Simulation summary

ordered Mg0.5Zn0.5O in No. 187, (10-10) biaxial strain, ε = -1% by rigid-ion Morse (force field) -> atomic volume 11 Å³/atom
ordered NiSi0.25Ge0.75 in No. 107 by DFT (PBE) -> atomic volume 13 Å³/atom
SrZrN2 in R-3m by PET-OMat-S (machine-learned potential) -> atomic volume 15 Å³/atom
wurtzite magnesium oxide by DFT-LDA -> atomic volume 12 Å³/atom [lab value: MgO (Fm-3m): volume 9.34 Å³/atom (300 K, diffraction)]